DFT results

With r²SCAN, we obtain for a substitutional P atom in c-elemental silicon (P doping level: 3.12%) a unit cell dimension a of 5.429 Å, a ⟨d⟩ from the doped site to its 4 NNs of 2.338 Å and a relative change in volume per atom of -0.856 %.
With PBEsol, we obtain for an O atom occupying a N lattice site (site 1 of 2) in monoclinic HfZr$_2$N$_3$ [C2/m] (O doping level: 5.56%) a unit cell dimension a of 5.552 Å, a lattice constant b of 9.617 Å, a c lattice constant of 5.568 Å, a ⟨d⟩ from the doped site to its 6 NNs of 2.347 Å and a relative change in volume per atom of 0.113 %.
With PBEsol, we obtain for an In atom occupying a Si lattice site in 2H-carborundum [P6$_3$mc] (doped at 1 in 18, biaxially strained by -0.75% in the (0001) plane) a unit cell dimension a of 3.052 Å, a c lattice constant of 5.143 Å, a ⟨d⟩ from the doped site to its 4 NNs of 2.116 Å and a relative change in volume per atom of 1.421 %.
Calculations on trigonal MoSi$_3$C$_4$ [P3m1] with PBE yield a unit cell dimension a of 3.109 Å, a c lattice constant of 10.64 Å, a crystal density of 4.254 g/cm3, a mean NN distance of 1.914 Å and a separation of the closest pair of atoms of 1.894 Å.
With PBEsol, we obtain for a Pd atom occupying an Ag lattice site (site 2 of 3) in tetragonal MgAg$_5$Cd$_4$ [P4/mmm] (Pd doping level: 20%) a unit cell dimension a of 3.284 Å, a c lattice constant of 16.42 Å, a ⟨d⟩ from the doped site to its 14 NNs of 2.992 Å and a relative change in volume per atom of -1.819 %.
With r²SCAN, we obtain for a Si atom occupying a P lattice site in trigonal Zn$_2$PBr [P3m1] (on 1 of 9 sublattice sites) a unit cell dimension a of 3.982 Å, a c lattice constant of 7.039 Å, a ⟨d⟩ from the doped site to its 4 NNs of 2.329 Å and a relative change in volume per atom of 0.762 %.
Calculations on WNbSe2Te2 [P3m1] with PBE+D3(BJ) yield a unit cell dimension a of 3.451 Å and a c lattice constant of 13.20 Å.
With PBE, we obtain for rhombohedral HfSiC$_2$ [R3m] a unit cell dimension a of 3.318 Å, a c lattice constant of 16.82 Å, a crystal density of 7.160 g/cm3, a mean NN distance of 1.978 Å and a separation of the closest pair of atoms of 1.897 Å.
Calculations on rhombohedral CdHgSTe [R3m] with PBEsol yield a unit cell dimension a of 4.364 Å and a c lattice constant of 21.48 Å.
Calculations on trigonal CdZnO$_2$ [P3m1] with PBEsol yield a unit cell dimension a of 3.385 Å and a c lattice constant of 16.87 Å.
Calculations on trigonal In$_3$Ga$_2$Al$_3$N$_8$ [P3m1] with PBE yield a unit cell dimension a of 3.312 Å and a c lattice constant of 21.71 Å.
With PBEsol, we obtain for a S atom occupying a Se lattice site in rhombohedral Sn$_2$SeTe [R-3m] (on 1 of 7 sublattice sites) a unit cell dimension a of 4.312 Å, a c lattice constant of 21.16 Å, a ⟨d⟩ from the doped site to its 6 NNs of 2.919 Å and a relative change in volume per atom of -0.715 %.
With PBE, we obtain for alpha-quartz germanium(IV) oxide a unit cell dimension a of 5.089 Å, a c lattice constant of 5.766 Å, a crystal density of 4.031 g/cm3, a mean NN distance of 1.766 Å and a separation of the closest pair of atoms of 1.766 Å. When it is measured, a = 4.987, c = 5.652 Å (α-quartz type, 299 K) and the density is 4.21 g/cm³ (trigonal).
Calculations on a Sb atom occupying a Pb lattice site in rock-salt lead monotelluride [Fm-3m] (Sb doping level: 12.5%) with PBEsol yield a unit cell dimension a of 6.414 Å, a ⟨d⟩ from the doped site to its 6 NNs of 3.139 Å and a relative change in volume per atom of -1.008 %.
Calculations on cubic AgSe [F-43m] with PBE yield a unit cell dimension a of 5.964 Å.
With PBEsol, we obtain for cubic zirconium(IV) silicate [F-43m] a unit cell dimension a of 8.247 Å, a crystal density of 2.171 g/cm3, a mean NN distance of 1.681 Å and a separation of the closest pair of atoms of 1.628 Å. Experiment gives ZrSiO4 (phase not stated) a density of 4.7 g/cm³.
Calculations on rhombohedral Sn$_2$SSe [R-3m] with PBEsol yield a unit cell dimension a of 4.137 Å, a c lattice constant of 20.23 Å, a crystal density of 5.791 g/cm3, a mean NN distance of 2.903 Å and a separation of the closest pair of atoms of 2.883 Å.
With r²SCAN, we obtain for tetragonal LaOCl [P4/nmm] a unit cell dimension a of 4.119 Å, a c lattice constant of 6.949 Å, a crystal density of 5.364 g/cm3, a mean NN distance of 2.652 Å and a separation of the closest pair of atoms of 2.389 Å. In the lab, it shows a = 4.119, c = 6.883 Å and a density of 5.41 g/cm³.
With PBEsol, we obtain for a Co atom occupying a Rh lattice site in cubic LiRh$_2$As [Fm-3m] (on 1 of 16 sublattice sites) a unit cell dimension a of 5.834 Å, a ⟨d⟩ from the doped site to its 8 NNs of 2.474 Å and a relative change in volume per atom of -0.868 %.
Calculations on a Fe atom occupying a Ga lattice site (site 1 of 3) in monoclinic Ga$_3$Al$_2$As$_5$ [Cm] (on 1 of 9 sublattice sites) with r²SCAN yield a unit cell dimension a of 6.947 Å, a lattice constant b of 4.010 Å, a c lattice constant of 16.50 Å, a ⟨d⟩ from the doped site to its 4 NNs of 2.431 Å and a relative change in volume per atom of -0.210 %.
Calculations on Sc substituting for Sn in SnMoS2Se2 [P3m1] (1 in 4) with PBE+D3(BJ) yield a unit cell dimension a of 3.400 Å, a c lattice constant of 12.31 Å, a ⟨d⟩ from the doped site to its 6 NNs of 2.590 Å and a relative change in volume per atom of -0.972 %.
Calculations on a (100) film of IrRh5 (about 13 Å thick ({111} on the underlying cubic axes)) with PBE yield a unit cell dimension a of 2.712 Å, a lattice constant b of 4.698 Å, a mean NN distance of 2.679 Å and a vertical distance between the top and bottom atoms of 10.99 Å.
With PBEsol, we obtain for an As atom occupying a C lattice site (next to 1 Si and 3 Ta) in trigonal TaSiC$_2$ [P3m1] (As doping level: 25%) a unit cell dimension a of 3.211 Å, a c lattice constant of 12.17 Å, a ⟨d⟩ from the doped site to its 4 NNs of 2.507 Å and a relative change in volume per atom of 11.68 %.
With PBEsol, we obtain for a C atom occupying a N lattice site (next to 4 Hf and 2 W) in orthorhombic HfWN$_2$ [Pmm2] (on 1 of 16 sublattice sites) a unit cell dimension a of 2.865 Å, a lattice constant b of 2.934 Å, a c lattice constant of 5.116 Å, a ⟨d⟩ from the doped site to its 6 NNs of 2.217 Å and a relative change in volume per atom of 0.337 %.